r2SCAN meta-GGA predicts that Al6P4SbAs (Cm) has a theoretical band gap of 1.46 eV.

SCAN gives hexagonal-diamond Ge (+1% [11-20] uniaxial strain) a theoretical band gap of 0.00 eV.

DFT-LDA gives zinc-blende ScN a theoretical band gap of 2.31 eV. In the lab, ScN (rock salt, Fm-3m) shows a band gap of 1.2 eV (ARPES).

DFT (PBE) predicts that SnSiGe2 (R3m) (+2.4% biaxial strain in the (0001) plane) has a theoretical band gap of 0.00 eV.

r2SCAN meta-GGA predicts that NbWO4 (Cm) has a theoretical band gap of 0.00 eV.

vdW-DF gives Sr2RuSnO6 (I4/m) (at 2.5 GPa) a theoretical band gap of 0.00 eV.

rev-vdW-DF2 gives W2MoGe3Si3 (Cm) (+1.5% biaxial strain in (001), no Poisson relaxation) a theoretical band gap of 0.00 eV.

revPBE gives Zr2CTl (P63/mmc) (using the Zr2CSn cell parameters) a theoretical band gap of 0.00 eV.

PBE0@PBE predicts that a 2D form of HfSn2S5Se (ε_biax = +2.4% in plane) has a theoretical band gap of 2.18 eV.

HSE06@PBE gives HfS2 (P42/nmc) a theoretical band gap of 1.63 eV. In the lab, HfS2 (P-3m1) shows a band gap of 2.0 eV (indirect).

LDA (VWN) gives ZrSc5N6 (C2/m) a theoretical band gap of 0.00 eV.

WC predicts that cubic KCdF3 (Pm-3m) has a theoretical band gap of 2.89 eV.

GW (G0W0@PBE) gives ZrOSe (F-43m) a theoretical band gap of 1.36 eV.

r2SCAN meta-GGA gives a 2D form of CeLaTe6 (ε_biax = -1% in plane) a theoretical band gap of 0.00 eV.

DFT (PBE) predicts that orthorhombic MgGeN2 has a theoretical band gap of 2.87 eV. Experimentally, MgGeN2 (Pna21) has a band gap of 4.28 eV (film, optical transmittance).

rev-vdW-DF2 predicts that TiReS2Se2 (P-6m2) has a theoretical band gap of 0.00 eV.

GW (G0W0@PBEsol) gives WO3 (Pm-3m) (biaxially strained by +1% in the (001) plane) a theoretical band gap of 0.95 eV. Experimentally, unstrained WO3 (phase not stated) has a band gap of 2.8 eV (orthorhombic).

WC predicts that RbLaAu4O8 (I-4) (biaxially strained by -3.6% in the (001) plane) has a theoretical band gap of 1.39 eV.

r2SCAN meta-GGA predicts that Ag5AsBr2 (R-3m) (at 0.5 GPa) has a theoretical band gap of 0.00 eV.

HSE06 hybrid DFT predicts that wurtzite BeO (P63mc) (+2.25% shear strain between [0001] and [11-20]) has a theoretical band gap of 9.47 eV. Experiment gives unstrained BeO (P63mc) a band gap of 10.5 eV (300 K, average over anisotropy).

HSE06@PBE predicts that Hg2TeO3 (Pma2) has a theoretical band gap of 2.81 eV.

DFT (PBEsol) predicts that TaNb3C4 (Imm2) has a theoretical band gap of 0.00 eV.

DFT (PBEsol) predicts that TaNbO5 (P21/m) (+2.25% [010]/[100] shear strain) has a theoretical band gap of 2.07 eV.

TASK predicts that Sb2Te3 (R-3m) (uniaxial [11-20] strain of +4.5%, laterally clamped) (remark: doubtful: so small a gap may close between the k-points) has a theoretical band gap of 0.02 eV. As measured, unstrained Sb2Te3 (rhombohedral, R-3m) has a band gap of 0.3 eV.

PBE0@PBE gives In3GaP4 (P-43m) (-2.4% [110] uniaxial strain) a theoretical band gap of 2.23 eV. In experiments on In0.75Ga0.25P (P63mc), the band gap is 1.6 eV (nanostructure, 10 K, photoluminescence assigned to band-to-band emission).

DFT (PBE) gives LiAsO2 (P4mm) (on the lattice of LiSbO2) a theoretical band gap of 1.18 eV.

HSE06@PBE predicts that paraelectric SnPS3 has a theoretical band gap of 2.47 eV.

WC gives LiBiO3 (R-3c) a theoretical band gap of 0.33 eV. When LiBiO3 (Pccn) is measured, the optical gap is 1.8 eV (diffuse reflectance).

DFT (PBE) predicts that Fe2CoPt (Pmm2) has a theoretical band gap of 0.00 eV.

HSE03 gives Bi2FeAlO6 (C2/m) (at 8 GPa) a theoretical band gap of 0.00 eV.

HSE06 hybrid DFT gives MoSi2 (P6222) (using the CrSi2 cell parameters) a theoretical band gap of 0.51 eV.

HSE06@PBE predicts that chalcopyrite AgInS2 (I-42d) (-3% biaxial strain in the (110) plane) has a theoretical band gap of 1.44 eV. In the lab, unstrained AgInS2 (chalcopyrite, I-42d) shows a band gap of 1.87 eV (300 K).